We ran PBEsol+U on the (10$\bar{1}$1) facet of strontium titanium oxide SrTiO$_{3}$ in No. 148 (8.9 Å thin film) and found that its ionisation energy is 4.24 eV. In experiments on SrTiO3 (cubic perovskite, Pm-3m), the ionisation energy is 7.5 eV ((001) face, photoelectron spectroscopy).

We ran MACE-MPA-0+D3(BJ) (machine-learned potential) on a neutral Va$_{Hf}$ center (site 3 of 3) in a sheet of Hf$_{3}$ZrS$_{2}$Se$_{6}$ (36-site supercell, all Δμ = 0 relative to the elemental phases) and found that its formation energy is 6.30 eV.

When a Ga$_{Zn}$ center in barium copper zinc oxide Ba$_{2}$CuZnO$_{4}$ in No. 123 (sublattice concentration 1/4) is calculated with HSE06 (remark: doubtful), the electronic density of states near the Fermi level (within about 0.4 eV) is 0.143 states/eV per atom.

When the europium rhodium germanide EuRh$_{2}$Ge$_{2}$ in No. 139 is calculated with PBEsol, the volume is 17.8 Å³/atom.

We ran r2SCAN on a Bi$_{Co}$ center in Mn-Co-Sn compound MnCo$_{2}$Sn in No. 225 (sublattice concentration 1/16) and found that its unit-cell parameter a is 6.087 Å, its average distance from the dopant site to its 8 nearest neighbors is 2.853 Å and its relative change in mean atomic volume is 7.052 %.

When a Cr$_{Si}$ center in CaF2-type CoSi$_{2}$ (sublattice concentration 1/16) is calculated with r2SCAN, the substitution energy is 0.89 eV.

We ran HSE06 on the (110) surface of Cs2NaCrF6 in Fm-3m (12.2 Å film) and found that its electron affinity (EA) is 1.54 eV.

We ran PBEsol on LaOBr in No. 129 and found that its volume is 20.7 Å³/atom. Measurements on it find a volume of 21.31 Å³/atom (diffraction).